Calculated properties

According to MACE-MPA-0+D3(BJ) (machine-learned potential), TiZr₂Se₃S₃ (P1) has a formation energy of -1.41 eV per atom.
At the r²SCAN level, Cs₂Na₂HfSe₃S (P1) shows a hole mass (harmonic mean over directions) of 2.105 m_e.
According to PBEsol on HSE06 bands + spin-orbit coupling, ordered Ga₀.₅Al₀.₅N (R3̄m) (+0.75% [0001] uniaxial strain) has an electron mobility at 300 K (mean over directions) of 539.1 cm²/(V s), an electron mobility at 300 K (along the stress) of 512.2 cm²/(V s), an electron mobility at 300 K (across the stress, on average) of 552.5 cm²/(V s), a hole mobility at 300 K (mean over directions) of 35.03 cm²/(V s), a hole mobility at 300 K (along the stress) of 10.43 cm²/(V s) and a hole mobility at 300 K (across the stress, on average) of 47.33 cm²/(V s). As measured, Ga0.5Al0.5N (alloy, P63mc) has an electron mobility of 74 cm²/(V s) (film, 4.4e+18 carriers per cm³, n-type, Si-In co-doped). As measured, Ga0.5Al0.5N (alloy, wurtzite, P63mc) has a hole mobility of 2.7 cm²/(V s) (film, 2.2e+17 carriers per cm³, p-type, Mg-doped, on AlN/sapphire template).
At the HSE12s level, Ta₃Cu₂ (I4/mmm) (cell parameters taken from V₃Cu₂) shows a density of states within about 0.2 eV of the Fermi level of 0.406 states/eV per atom.
According to LDA (VWN), Ni₂CuAl (I4̄m2) has a density of states within about 0.2 eV of the Fermi level of 0.509 states/eV per atom and a mean Fermi velocity of 4.814 10⁵ m/s.
According to r2SCAN+rVV10, SnSSe (P2₁/m) (remark: without LO-TO splitting) has a highest zone-center phonon frequency of 313 cm⁻¹.
At the CHGNet 0.3.0 (machine-learned potential) level, orthorhombic tungstia (Pbcn) (+1% axial strain along [100] at fixed cross-section) shows an energy relative to the unstrained cell of 1.187 meV/atom and a uniaxial stress, positive in tension of 2.211 GPa.
At the LDA level, NbWSSe₃ (P3m1) shows a formation energy of -0.82 eV per atom.
At the rVV10 level, platinum disulphide (PtS₂) (C2/m) shows a volume of 19.8 Å³ per atom. When PtS2 (P-3m1) is measured, the volume is 18.26 Å³/atom (diffraction).
At the HSE level, GaAl2P2Sb (I-4m2) (-2.4% uniaxial strain along [001]) shows a theoretical smallest direct gap of 1.704 eV.
According to LDA, SnSc₄Te₇ (P3̄m1) (remark: without LO-TO splitting) has a highest zone-center phonon frequency of 252 cm⁻¹.
At the SevenNet-0 (machine-learned potential) level, Cs₂K₂ZnP₂ (R3̄m) shows an elastic constant C44 of 4.96 GPa, a Poisson's ratio (Hill average) of 0.326, a longitudinal speed of sound in a polycrystal of 2.675 km/s, a transverse speed of sound in a polycrystal of 1.361 km/s and an elastic Debye temperature of 131.1 K.
At the r2SCAN+D4 level, CdPSeS₂ (C2/m) shows a formation energy of -0.54 eV per atom.
According to HSE, Mg₂Sc₂Pt₄B (I4/mmm) has a formation energy of -0.89 eV per atom.
At the PET-OMat-S (machine-learned potential) level, Co₃SiAl₂ (P4/mmm) shows an elastic constant C44 of 125.2 GPa, a Poisson's ratio (Hill average) of 0.308, a longitudinal speed of sound in a polycrystal of 6.800 km/s, a transverse speed of sound in a polycrystal of 3.580 km/s and an elastic Debye temperature of 530.9 K.
According to PET-OMAD-S (machine-learned potential), ordered Na₀.₅Li₁.₅BeS₂ (Cm) (at 8 GPa) (remark: without LO-TO splitting) has a highest zone-center phonon frequency of 666 cm⁻¹.